Calculated properties

DFT-PBEsol run on C15b ZrNi5 finished: spin moment of zirconium = 0.01 μB, spin moment of nickel = 0.18 μB
r²SCAN+D3 run on alpha-Mn3O4 (remark: D3 may have made this false; in its own antiferromagnetic order) finished: net magnetization = 0.00 Bohr magnetons per atom [measured: saturation moment per atom = 0.264 μB (body-centred tetragonal)]
HISS run on ZnS2 in Pa-3, on the r2SCAN structure finished: computed E_gap = 3.03 eV [measured: band gap = 2.7 eV]
DFT-PBE run on wurtzite-derived Zn2PN3 finished: atomic volume = 10.8 Å³/atom
PET-MAD, Reuss's bound at 300 K, on a structure that the potential relaxed and DFT didn't run on layered LiCoO2 in R-3m finished: bulk modulus B_0 = 139 GPa [measured: bulk modulus = 149 GPa]
DFT (LDA) run on NaCl-type BaO finished: formation energy = -2.83 eV/atom [measured: formation enthalpy = -133.4 kcal/mol (rock-salt, 298 K)]
PBE0 run on BaZnF4 in Cmc21, no. 36 finished: computed E_gap = 7.79 eV
PET-OMATPES (a learned potential that was trained on r²SCAN), at its own relaxed structure and not DFT's run on CsCl-type LuPd in Pm-3m, no. 221 finished: formation energy = -1.00 eV/atom
DFT-PBE run on CuMnO2 in C2/m, no. 12 finished: spin moment of manganese = 3.12 μB [measured: ordered moment = 3.03 μB (for Mn, 4 K, neutron powder diffraction)]
DFT-HSE06 run on ZrGeTe4 in Cmc21, no. 36 finished: formation energy = -0.64 eV/atom
DFT-PBEsol run on beta-FeSi2 finished: net magnetization = 0.00 Bohr magnetons per atom
r²SCAN, at 300 K with vibrations run on rhombohedral B4C in R-3m, no. 166 finished: atomic volume = 7.5 Å³/atom
DFT-PBE run on CsNbB2O6 in Pmn21, no. 31 finished: a = 7.630 Å, unit-cell parameter b = 4.080 Å, c lattice constant = 9.869 Å [measured: a = 7.527, b = 3.988, c = 9.717 Å (diffraction, on the paper's own axes)]
SCAN run on chalcopyrite MgSiP2 finished: a = 5.701 Å, c lattice constant = 10.188 Å [measured: a = 5.721 Å]
RPBE run on langasite-type Ca3Ga3TaSi2O14 finished: a = 8.316 Å, c lattice constant = 5.070 Å [measured: a = 8.11, c = 4.983 Å (single crystal, single-crystal X-ray diffraction)]
BLYP run on half-Heusler HfCoSb finished: atomic volume = 19.5 Å³/atom